DFT results

crystal; symmetry; system; method; remark; result; lab value
In2SnBi2; C2/m; -1% biaxial strain in the (100) plane; PET-MAD-S 1.6 (machine-learned potential); doubtful: it relaxed to a cell whose proportions differ from the given one's by over 8%; atomic volume 29.7 A^3/atom; -
zircon-type ScVO4; I41/amd; at 2 GPa; DFT-PBEsol; -; atomic volume 11.5 A^3/atom; ScVO4 (I41/amd) at ambient pressure: volume 11.79 Å³/atom (296 K, diffraction)
intermetallic V3Rh5; Amm2, #38; -; r2SCAN+SOC; -; atomic volume 13.4 A^3/atom; -
Hf2WPt; Fm-3m; -; DFT-PBEsol; -; "mean density of states in a window of roughly ±0.2 eV centred on EF 0.285 states/eV per atom; mean magnitude of the group velocity on the Fermi surface 4.256 10⁵ m/s; Hill-averaged shear modulus GH 86.57 GPa; Hill-averaged Young's modulus 226.9 GPa; C11 309.7 GPa; C12 144.4 GPa"; -
Au2HgSnSeTe3; Cm, #8; -; DFT-r2SCAN; "doubtful: this method may have relaxed the cell to another structure than the given one; without LO-TO splitting"; highest-frequency Γ mode without LO–TO splitting 207 1/cm; -
AsSeCl; P6_3mc, #186; -; r2SCAN+D3(BJ); -; calculated lowest direct bandgap 1.392 eV; -
Cs3AuBr2 (cesium gold bromide); I4/mmm, #139; -; DFT-HSE06; -; calculated band gap 3.32 eV; -
YAgAs (yttrium silver arsenide); P6_3/mmc, #194; -; TM; -; atomic volume 20.5 A^3/atom; -